Compound  Space group  Case  Theory  Remark  Result  observed
intermetallic HfTi2  P-6m2  -  DFT-PBEsol  -  heat of formation 0.07 eV per atom  -
ordered MoS1.5Se0.5  P3m1  neutral S antisite on the Mo site (next to 6 S), 24-atom cell, from the pure elements  revTPSS  doubtful: it includes the strain energy of another functional's geometry  formation enthalpy 6.56 eV  -
ordered TaW0.5Mo0.5N2  Cm  -  DFT-r2SCAN  doubtful: it includes the strain energy of another functional's geometry  heat of formation -0.49 eV per atom  -
SiPb  P63mc  (11-20) surface, 8.8 Å film  PBE+D3(BJ)  -  calculated band gap Eg 0.37 eV  -
GeSi5  C2/m  neutral missing Si atom (site 1 of 3), 36-atom cell  GFN1-xTB (tight binding)  -  calculated energy of the lowest unoccupied state relative to the highest occupied state 0.000 eV  -
ordered Ga0.5Al0.5P0.5As0.5  Pmm2  neutral O interstitial, 32-atom cell, from the pure elements  DFT-PBEsol  -  formation enthalpy -2.03 eV  -
(0001)-oriented hexagonal GeO2 surface  -  7.5 Å film  DFT (LDA)  -  calculated band gap Eg 2.79 eV  bulk GeO2 (hexagonal, quartz type, P3121): band gap 6.6 eV
orthorhombic GeS  Pnma  -  rev-vdW-DF2  -  length of lattice vector a 10.58 angstrom; unit cell dimension b 3.687 angstrom; c 4.286 angstrom; theoretical density 4.158 g/cc; average nearest-neighbor distance ⟨dNN⟩ 2.462 angstrom; avg. interlayer spacing 5.291 angstrom  a = 10.481, b = 3.646, c = 4.299 Å (diffraction, on the paper's own axes), density 4.24 g/cm³ (single crystal, 298 K)
ordered Mo0.5W0.5Si2  Cmmm  -  AM05  -  average DOS within approximately ±0.4 eV of the Fermi level 0.132 states/eV per atom  -
MnSb2F12  -  Sn-on-Sb substitution in a sheet, 16.7% Sn  DFT-PBEsol  -  total spin magnetic moment of the cell 14 μB; highest spin moment of any atom 4.070 μB  -
MgSnN2 (magnesium tin nitride)  R3m  (11-20) face, 3.4 Å film  r2SCAN+rVV10  -  E_vac − E_VBM 5.59 eV  -
Sc3In2AlN6 (scandium indium aluminum nitride)  C2/m  -  DFT-PBE  -  length of lattice vector a 13.85 angstrom; unit cell dimension b 3.221 angstrom; c 6.375 angstrom; theoretical density 5.678 g/cc; average nearest-neighbor distance ⟨dNN⟩ 2.189 angstrom; β angle of the conventional unit cell 102.0 degrees  -
cementite-type Pd3P  -  Te-on-P substitution, 1 in 8  DFT-PBE  doubtful: it includes the strain energy of another functional's geometry  substitutional energy 1.61 eV  -
CdPbO2 (cadmium lead oxide)  P4mm  -  rev-vdW-DF2  -  calculated min. direct gap 1.581 eV  -
(001)-oriented theta-Al2O3 surface  -  5.5 Å film  DFT (LDA)  doubtful: it includes the strain energy of another functional's geometry  surface energy γ 1.38 J/m2  Al2O3 (phase not stated): mean surface energy 0.905 J/m² (face)
Al3GaSb2As2  Fmm2  -  DFT-PBE  -  hole effective mass (harmonic mean over directions) 0.130 m_0; Hill-averaged shear modulus GH 33.45 GPa; E_VRH 83.61 GPa; maximum zone-centre vibrational frequency of the computational cell 338.1 1/cm; excess enthalpy over a mechanical mixture of P-4m2 Al2SbAs and P-4m2 Ga2SbAs 2.555 meV per atom; polycrystalline Poisson's ratio ν (Hill average) 0.250  -
Tl2WCl6 (thallium tungsten chloride)  Fm-3m  -  DFT-PBE  doubtful  average DOS within approximately ±0.4 eV of the Fermi level 0.768 states/eV per atom  -
GeTiO3  -  2D slab  DFT-PBEsol  -  EA 3.98 eV  -
(111)-oriented intermetallic AuBi2 surface  Fm-3m  8.2 Å film  PW91  -  work function Φ 4.04 eV  -
ordered Na2S0.5Se0.5  P4/mmm  -  AM05  -  average volume per atom 25.1 Å³ per atom  -
ZrTiVN3 (zirconium titanium vanadium nitride)  P3m1  (11-20) face, 6.1 Å film  DFT-r2SCAN  -  surface energy γ 2.50 J/m2  -
SiGeCO2  C222_1  -  PBE+D3(BJ)  -  bulk modulus B0 69 GPa  -
SiO2  I4_1/amd  -  DFT-HSE06  -  calculated max. energy gap near EF 7.655 eV; calculated energy of the lowest unoccupied state relative to the highest occupied state 7.655 eV  SiO2 (quartz, P3121): band gap 9.0 eV (approximate)
RuGeS  Pmn2_1  -  DFT-PBE  -  average volume per atom 16.2 Å³ per atom  -
TiSi2 (titanium silicide)  -  (001) slab, about 9 Å thick, with Hf for the outermost Ti  DFT-PBE  -  average DOS within approximately ±0.2 eV of the Fermi level 0.586 states/eV per atom  -
PtSSe  P3m1  Bi-on-Pt substitution (next to 6 Se), 1 in 8  PBE+D3(BJ)  -  length of lattice vector a 3.661 angstrom; c 10.51 angstrom; mean distance between the dopant and its 6 nearest neighbours 2.775 angstrom; relative change in volume per atom 3.144 %  -
intermetallic Ir3Pd  Pm-3m  -  DFT-PBE  -  polycrystalline longitudinal sound velocity 5.017 km/s; isotropic aggregate VS 2.695 km/s; elastic Debye temperature θD 366.1 K  -
(010)-oriented ordered In0.5Ga0.5N surface  Pmc2_1  17.5 Å film  DFT-PBEsol  -  surface energy γ 1.56 J/m2  -
MgCeLuGe2 (magnesium cerium lutetium germanide)  Cmmm  -  SevenNet-0 (machine-learned potential)  -  heat of formation -0.71 eV per atom  -
(11-20)-oriented ordered Ga0.4Al0.6As0.2Sb0.8 surface  R3m  4.3 Å film  DFT-PBEsol  -  surface energy γ 0.51 J/m2  -
(11-20)-oriented ordered In0.5Al0.5As0.5Sb0.5 surface  R3m  6.6 Å film  DFT-PBEsol  doubtful: it includes the strain energy of another functional's geometry  surface energy γ 0.62 J/m2  -
Al6Te3Se2S  -  2D slab  DFT-PBEsol  -  heat of formation -0.47 eV per atom  -